Computed values

ordered Mo0.75W0.25S2 (Imm2, #44); r2SCAN+D3(BJ); volume 17.9 Å³ per atom
AlScO3 (P3m1, #156); MS2 (remark: doubtful: it includes the strain energy of another functional's geometry); energy of formation -3.31 eV per atom
wurtzite AlN (P63mc), -0.75% uniaxial strain along [11-20]; DFT-PBEsol; volume 10.4 Å³ per atom [measured: unstrained AlN (P63mc): volume = 10.43 Å³/atom (diffraction)]
rocksalt potassium chloride; DFT-PBEsol (remark: doubtful; without LO-TO splitting); top optical phonon 139 cm⁻¹ [measured: highest zone-centre phonon = 145.4 cm⁻¹]
Sr2CuSbO6 (Fm-3m, #225); DFT-PBEsol; density of states within about 0.2 eV of the Fermi level 0.333 states/eV per atom; spin polarisation near the Fermi level 10.52 %; largest spin moment on one atom 0.103 μB
Cs3Cl2Br (P-6m2, #187); GW (G0W0 from LDA); theoretical smallest direct gap 6.759 eV
ordered Ga0.2Al0.8Sb (R3m, #160), +1.5% biaxial strain in the (0001) plane, other dimensions held; DFT-PBE; mean distance to the nearest neighbour 2.712 Å; shortest distance from Al to its first shell of neighbours 2.710 Å; longest distance from Al to its first shell of neighbours 2.729 Å
PrMn4C4 (P4_2/n, #86); DFT-PBE; volume 10.1 Å³ per atom
Al2GaP2As (P3m1, #156), +2% uniaxial strain along [11-20]; MACE-MPA-0+D3(BJ) (machine-learned potential); energy relative to the unstrained cell 2.903 meV/atom; uniaxial stress, positive in tension 2.198 GPa
Pt6PbSb (P4/mmm, #123); vdW-DF2 (remark: doubtful: it includes the strain energy of another functional's geometry); energy of formation 0.13 eV per atom
Mg2CdZn3O6 (R3, #146), +1.2% uniaxial strain along [0001]; TPSS; theoretical smallest direct gap 1.290 eV
MnCo6Pt (P4/mmm), +1.5% biaxial strain in the (100) plane, other dimensions held; DFT-PBEsol; energy relative to the unstrained cell 5.232 meV/atom; mean in-plane stress, positive in tension 3.859 GPa
beta-silicon nitride; DFT-PBE; theoretical smallest direct gap 4.449 eV [measured: Si3N4 (c (cubic), Fd-3m): band gap = 4.8 eV]
TiTa3C4 (P3m1); DFT (LDA); energy of formation -0.06 eV per atom
PbCdSnTe4 (R3m, #160); DFT-PBE; density of states within about 0.2 eV of the Fermi level 0.574 states/eV per atom
spinel zinc gallate (Fd-3m, #227); SevenNet-0 (machine-learned potential); shear modulus (Hill average) 63.54 GPa; Young's modulus (Hill average) 168.9 GPa; elastic constant C11 214.7 GPa; elastic constant C12 140.2 GPa; elastic constant C44 90.84 GPa; Poisson's ratio (Hill average) 0.329 [measured: Young's modulus = 227 GPa (polycrystal)]
Zn2SSe (P3m1); HSE06@PBE; theoretical band gap 2.51 eV
Mo2CoNiSi2 (R-3m, #166); DFT-PBEsol (remark: doubtful); lattice constant a 3.667 Å; lattice constant c 22.00 Å
Sc3Tl (Pm-3m); DFT-r2SCAN; elastic constant C44 33.85 GPa; Poisson's ratio (Hill average) 0.314; longitudinal speed of sound in a polycrystal 4.056 km/s; transverse speed of sound in a polycrystal 2.110 km/s; elastic Debye temperature 246.7 K
SnSi2C3 (P3m1, #156), -2% biaxial strain in the (0001) plane; DFT-PBE; lattice constant a 3.191 Å; lattice constant c 8.363 Å; density 4.748 g/cm³; mean distance to the nearest neighbour 1.824 Å; shortest distance from Si to its first shell of neighbours 1.832 Å; longest distance from Si to its first shell of neighbours 1.958 Å
Mg2ZnO3 (P-3m1), +1% biaxial strain in the (0001) plane; rigid-ion Morse (force field); energy relative to the unstrained cell 2.050 meV/atom; mean in-plane stress, positive in tension 3.454 GPa
PbGe3Se2Te2 (C2/m); MACE-MPA-0 (machine-learned potential); volume 26.9 Å³ per atom
tungsten trioxide (Pm-3m, #221), -1% uniaxial strain along [110]; DFT-r2SCAN (remark: doubtful); mean electron mass 0.26 electron masses [measured: unstrained WO3 (P21/c): electron mass = 0.9 m_e (298 K, approximate value)]
CuCdGe2O6 (R3, #146); DFT-PBE; volume 11.0 Å³ per atom